Simulation summary

PBEsol+DMFT gives Ca substituting for Mo in MgMoN2 [P63/mmc] (1 in 8) a largest persistent d-electron local moment in the paramagnet of 0.400 μB and a maximum instantaneous local moment of a d shell of 1.700 μB.
MACE-MPA-0 (machine-learned potential) predicts that the (110) surface of Sr3Pd2Ge4 (strontium palladium germanide) [#12] (film thickness 7.8 Å) has a γ_surf of 0.76 J m-2.
MACE-MPA-0 (machine-learned potential) predicts that AlIn2NAs2 [#119] has a lowest zone-center optical phonon frequency (negative if imaginary) of 66.18 1/cm.
r2SCAN meta-GGA predicts that the (100) surface of ScHf2Zn9 [C2/m] (8.4 Å film) has a γ_surf of 1.57 J m-2.
MACE-MPA-0 (machine-learned potential) gives MnFePt2Ni7 [Cm] a shear sound speed (polycrystalline) of 2.777 km s⁻¹ and a Debye temperature ΘD from the average sound velocity of 402.3 K.
PBEsol+U predicts that the (001) surface of VAlF5 (vanadium aluminum fluoride) [#71] (film thickness 7.6 Å) has a calculated band gap of 3.34 eV.
SG4 gives Ga-site Zn (Zn_Ga) in Y-Pd-Ga compound YPd3Ga4 [#123] (substitution level 1/16) (remark: doubtful: it includes the strain energy of another functional's geometry) a substitutional energy of 0.42 eV.
PET-OMat-S (machine-learned potential) predicts that the Ru-Ni-Al compound Ru2Ni3Al5 [#65] has a bulk modulus of 171 GPa.
r2SCAN meta-GGA gives In6Al2As7Sb [P3m1] an E_form of -0.38 eV per atom.
HISS gives the (11-20) surface of Sr2P (strontium phosphide) [#166] (film thickness 8.9 Å) (remark: doubtful: the gap is so narrow that the bands may be crossed or inverted) a calculated smallest direct gap of 0.400 eV.
r2SCAN+D3(BJ) predicts that a 2D sheet of Nb3ReSe8 (niobium rhenium selenide) [#8] (2-layer slab) has a degree of spin polarisation around EF of -62.14 %.
r2SCAN meta-GGA predicts that Bi-site Hf (Hf_Bi) in La2BiO2 (lanthanum bismuth oxide) [#139] (substitution level 1/5) has an electronic density of states near the Fermi level (within about 0.4 eV) of 0.135 states/eV per atom.
r2SCAN meta-GGA predicts that a neutral Ti-on-Sr antisite in cubic SrTiO3 [Pm-3m] (40-atom cell) (remark: doubtful: the cell's symmetry or starting geometry may have kept it from a lower structure) has a calculated maximum bandgap in the neighbourhood of the Fermi energy of 1.913 eV and a calculated electronic gap between occupied and empty levels of 0.182 eV. In experiments on undoped SrTiO3 (Pm-3m), the band gap is 3.2 eV (powder, photoelectrochemical photocurrent spectrum).
HSE06+D3(BJ) gives orthorhombic silicon diselenide a calculated maximum bandgap in the neighbourhood of the Fermi energy of 2.644 eV and a calculated electronic gap between occupied and empty levels of 2.644 eV. As measured, SiSe2 (phase not stated) has a band gap of 2.4 eV.
r2SCAN meta-GGA gives a (10-10) slab of Mg-Ir-Sn compound MgIr2Sn2 (thickness ≈ 12 Å, indices referred to the ordered cell, Co substituted for the outermost Ir) (remark: doubtful) a work function Φ of 4.46 eV.
r2SCAN meta-GGA predicts that the (10-10) surface of Ca2RhAl3 [P63/mmc] (9.6 Å film) has a γ_surf of 0.96 J m-2.